Within GW (G₀W₀@PBE), indium aluminum gallium nitride (In₂AlGaN₄) (No. 156) is found to have a calculated band gap of 1.3 eV. TiNbCN(010) surface (No. 12) (film 6.1 angstroms in thickness) was studied in r2SCAN, where its calculated band gap equals 0.0 eV. Within LDA, the (110) surface of HgTe (F-43m) (7.1 Å film) is found to have a calculated band gap of 0.6 eV. In the lab, bulk HgTe (zincblende, F-43m) shows a band gap of 0.0 eV (298 K, zero-gap, direct). InGa5Se4S2 (Cm) was studied in HSE06@PBE, where its calculated band gap equals 1.6 eV. Al2Ga6PAs7 (Cm) was studied in PBE, where its calculated band gap equals 0.6 eV. The (11-20) surface of Ga5P3As2 (R3m) (5.9 Å film) was studied in PBE0, where its calculated band gap equals 1.7 eV. Experimentally, bulk GaAs0.4P0.6 (alloy, F-43m) has a band gap of 2.1 eV (300 K). ordered CdS₀.₇₅Te₀.₂₅(112̄0) surface (No. 166) (film 5.8 angstroms in thickness) was studied in AM05, where its calculated band gap equals 0.0 eV. HfSi₄C₅(100) surface (No. 82) (film 7.1 angstroms in thickness) was studied in MS2 (remark: doubtful: the gap is so narrow that the bands may be crossed or inverted), where its calculated band gap equals 0.1 eV. Within rVV10, a sheet of 1T-chromium ditelluride (1 ML) is found to have a calculated band gap of 0.0 eV. Within SCAN, 3C-silicon carbide(110) surface (No. 216) (H-terminated 9.2 Å slab) is found to have a calculated band gap of 2.4 eV. Experiment gives bulk SiC (β (cubic, diamond-type), F-43m) a band gap of 2.2 eV. A sheet of TiOCl (Pmmn) (1 layer) was studied in r²SCAN+rVV10, where its calculated band gap equals 0.0 eV. When bulk TiOCl (orthorhombic FeOCl type, Pmmn) is measured, the band gap is 2.0 eV (optical spectroscopy). Within LDA, SnGeSe2 (P21/m) is found to have a calculated band gap of 0.5 eV.